First-principles data

At the r2SCAN meta-GGA level, Ti2HfCN2 (Imm2) shows an average volume per atom of 10.5 Å³ per atom.
According to r2SCAN meta-GGA, Cs2BrCl (Fm-3m) has an average volume per atom of 38.1 Å³ per atom.
According to MACE-MPA-0 (machine-learned potential), Sc3In2N5 (Immm) has an average volume per atom of 12.1 Å³ per atom.
According to SevenNet-l3i5 (machine-learned potential), diamond-cubic Ge (Fd-3m) has an average volume per atom of 23.8 Å³ per atom. Measurements on it find a volume of 22.64 Å³/atom (298 K, diffraction).
According to PET-OMat-S (machine-learned potential), ZrTiRe4 (P63mc) has an average volume per atom of 17.0 Å³ per atom.
At the PET-MAD-S 1.6 (machine-learned potential) level, Pt2Bi3Sb (R-3) shows an average volume per atom of 25.1 Å³ per atom.
At the MACE-MPA-0+D3(BJ) (machine-learned potential) level, Na2SeO3 (P321) shows an average volume per atom of 14.1 Å³ per atom. Measurements on Na2SeO3 (P21/c) find a volume of 14.03 Å³/atom (293 K, diffraction).
According to GFN1-xTB (tight binding), In3Ga2N5 (Cm) has an average volume per atom of 15.3 Å³ per atom.